Simulation summary

1. PbFCl-type ZrOS: r2SCAN+rVV10 V/N 13.7 A^3/atom; vs lab value: ZrOS (P213): volume 15.40 Å³/atom (diffraction)
2. rutile-type TaO2: r2SCAN meta-GGA mass per unit volume 10.06 g/cc, energy above the lowest-energy combination of other phases 84 meV/atom, energy of cohesion 7.35 eV per atom, density of states at the Fermi energy 0.37 per eV per atom; vs lab value: density 10 g/cm³ (tetragonal, 298 K)
3. trigonal NaSr2Ta3O9 (P-3m1): r2SCAN meta-GGA net magnetization 0.00 μ_B/atom
4. triclinic RbSnTe3 (P-1): r2SCAN+rVV10 mass per unit volume 4.87 g/cc, energy above the lowest-energy combination of other phases 37 meV/atom, energy of cohesion 2.91 eV per atom